Q: What does DFT (PBE) give for HfTiGe2O8 (space group I-4m2)?
A: The average volume per atom is 11.5 Å³ per atom.

When MnO (Fm-3m) is measured, the volume is 10.97 Å³/atom (diffraction).
Q: What does RPBE give for rock-salt MnO (space group Fm-3m) (remark: not the ground state)?
A: The average volume per atom is 11.6 Å³ per atom.

Task: estimate the rev-vdW-DF2 result for Mo2SeTe3 (space group P3m1).
Answer: average volume per atom 24.0 Å³ per atom

Q: What does SevenNet-0 (machine-learned potential) give for Ge2ZrTiO6 (space group P4/mmm) (at 2 GPa)?
A: The average volume per atom is 12.9 Å³ per atom.

Task: estimate the DFT (PBEsol) result for PZT 50/50 (space group I4mm).
Answer: average volume per atom 13.3 Å³ per atom

Task: estimate the DFT (PBE) result for In2TiMoO6 (space group P4/mmm).
Answer: average volume per atom 12.5 Å³ per atom

Task: estimate the DFT (r2SCAN) result for Sc3GaAl2N6 (space group Amm2) (+2.4% biaxial strain in the (100) plane).
Answer: average volume per atom 12.2 Å³ per atom

Task: estimate the PET-MAD-S 1.6+D3(BJ) (machine-learned potential) result for HfZrS2Se2 (space group Cm) (+1.5% uniaxial strain along [001]).
Answer: average volume per atom 24.1 Å³ per atom

Q: What does DFT (PBE) give for Mg2Cd2HgSe5 (space group P3m1)?
A: The average volume per atom is 28.9 Å³ per atom.

Task: estimate the SCAN result for Ta3C2 (space group R3m).
Answer: average volume per atom 12.6 Å³ per atom

Task: estimate the GFN1-xTB (tight binding) result for AlB3As4 (space group Imm2) (at 2 GPa) (remark: doubtful: it relaxed to a cell whose proportions differ from the given one's by over 8%).
Answer: average volume per atom 15.7 Å³ per atom

Q: What does DFT (PBE) give for SnSi2CGe2 (space group P3m1)?
A: The average volume per atom is 20.0 Å³ per atom.

Task: estimate the PET-OMat-S (machine-learned potential) result for V2Te3 (space group R-3) (-2% biaxial strain in the (0001) plane).
Answer: average volume per atom 24.6 Å³ per atom

Q: What does DFT (PBE) give for Nb3Mn3Al2 (space group R3m)?
A: The average volume per atom is 14.8 Å³ per atom.

In the lab, CaZrO3 (Pm-3m) shows a volume of 12.99 Å³/atom (diffraction).
Task: estimate the DFT (r2SCAN) result for cubic perovskite calcium zirconate.
Answer: average volume per atom 13.9 Å³ per atom

Task: estimate the DFT (r2SCAN) result for HfTi3Si8 (space group Amm2).
Answer: average volume per atom 14.7 Å³ per atom

Q: What does PBE+D3(BJ) give for SbVSe2Te2 (space group P2/m)?
A: The average volume per atom is 25.4 Å³ per atom.

Q: What does SevenNet-0 (machine-learned potential) give for Ba2RuTaO6 (space group P4/mmm) (+2.4% biaxial strain in the (001) plane)?
A: The average volume per atom is 14.3 Å³ per atom.

Q: What does GFN1-xTB (tight binding) give for Nb2WMoS8 (space group P3m1) (remark: doubtful: it relaxed to a cell whose proportions differ from the given one's by over 8%)?
A: The average volume per atom is 16.8 Å³ per atom.

Experimentally, unstrained GaN (P63mc) has a volume of 11.52 Å³/atom (diffraction).
Q: What does PET-MAD-S 1.6 (machine-learned potential) give for wurtzite GaN (space group P63mc) (-1.5% biaxial strain in the (11-20) plane)?
A: The average volume per atom is 11.1 Å³ per atom.

Experiment gives Rh (Fm-3m) a volume of 13.75 Å³/atom (diffraction).
Task: estimate the DFT (PBEsol) result for Rh (space group Fm-3m).
Answer: average volume per atom 13.5 Å³ per atom

Q: What does PBE+D3(BJ) give for Mg2SbS2 (space group P63/mmc)?
A: The average volume per atom is 23.0 Å³ per atom.

Q: What does DFT-LDA give for cesium strontium bromide (space group P1) (at 2 GPa)?
A: The average volume per atom is 35.9 Å³ per atom.

Q: What does DFT (PBEsol) give for Hf3Zr2C4N (space group Cm) (-3% biaxial strain in the (100) plane)?
A: The average volume per atom is 11.7 Å³ per atom.

Experiment gives SbSBr (Pnma) a volume of 26.01 Å³/atom (diffraction).
Q: What does PBE+D3(BJ) give for antimony sulfobromide (space group Pnma)?
A: The average volume per atom is 26.1 Å³ per atom.

Task: estimate the PBE+D3(BJ) result for PtSeTe (space group P3m1) (P3m1 order with 75% unlike pairs).
Answer: average volume per atom 21.8 Å³ per atom

Task: estimate the DFT (PBEsol) result for SrCaMn2Bi4 (space group P4mm) (+1.2% uniaxial strain along [100]) (remark: not the ground state).
Answer: average volume per atom 27.4 Å³ per atom

Q: What does PET-MAD-S 1.6+D3(BJ) (machine-learned potential) give for MgBrI (space group P3m1) (-0.8% uniaxial strain along [11-20])?
A: The average volume per atom is 29.9 Å³ per atom.

Q: What does DFT-LDA give for HfMoN2 (space group P4/mmm)?
A: The average volume per atom is 10.4 Å³ per atom.

Task: estimate the DFT (PBE) result for Sc3NiC4 (space group Immm).
Answer: average volume per atom 11.2 Å³ per atom

Q: What does DFT (PBEsol) give for VWO5 (space group I4mm)?
A: The average volume per atom is 16.5 Å³ per atom.

In the lab, GeO2 (P3221) shows a volume of 13.53 Å³/atom (diffraction).
Q: What does WC give for quartz-type germanium dioxide?
A: The average volume per atom is 13.3 Å³ per atom.